{"formula": "Sc3Te4", "sg": "C2/m", "case": "(110) surface, 3.9 Å film", "xc": "HSE12", "calculated band gap [eV]": 0.00}
{"formula": "Fe6IrGa", "sg": "R-3m", "xc": "DFT (LDA)", "density of states within about 0.4 eV of the Fermi level [states/eV per atom]": 0.907, "spin polarisation near the Fermi level [%]": -15.97, "largest spin moment on one atom [μB]": 2.412}
{"formula": "HfPt6Cu", "sg": "P4/mmm", "case": "Ni-for-Cu substitution (Ni_{Cu}), 1 of 4 replaced", "xc": "DFT-PBEsol", "density of states within about 0.4 eV of the Fermi level [states/eV per atom]": 0.844, "spin polarisation near the Fermi level [%]": -5.55, "largest spin moment on one atom [μB]": 0.616}
{"formula": "Hf7TiZn2Ge2C4", "sg": "Aem2", "case": "distant dopant pair", "xc": "AM05", "density of states within about 0.4 eV of the Fermi level [states/eV per atom]": 0.458}
{"formula": "Pt2Ni3Al5", "sg": "P4/mmm", "case": "(101)-oriented surface, 8.7 Å thick film", "xc": "hybrid DFT (HSE06)", "work function [eV]": 4.21}
{"formula": "Co3Pt4Cu", "sg": "P4/mmm", "xc": "MACE-MPA-0 (machine-learned potential)", "elastic constant C44 [GPa]": 118.6, "Poisson's ratio (Hill average)": 0.308, "longitudinal speed of sound in a polycrystal [km/s]": 4.749, "transverse speed of sound in a polycrystal [km/s]": 2.501, "elastic Debye temperature [K]": 348.7}
{"formula": "IrGe4", "sg": "Ccce", "xc": "PET-MAD-S 1.6 (machine-learned potential)", "remark": "doubtful: it relaxed to a cell whose proportions differ from the given one's by over 8%", "shear modulus (Hill average) [GPa]": 45.55, "Young's modulus (Hill average) [GPa]": 119.6, "Poisson's ratio (Hill average)": 0.313, "longitudinal speed of sound in a polycrystal [km/s]": 4.249, "transverse speed of sound in a polycrystal [km/s]": 2.219, "elastic Debye temperature [K]": 285.6, "observed": "IrGe4 (P3121): Debye temperature = 362 K (single crystal, calorimetric, low-temperature specific heat)"}
{"formula": "Y2RhPd", "sg": "P4/mmm", "xc": "HISS", "density of states within about 0.4 eV of the Fermi level [states/eV per atom]": 0.442}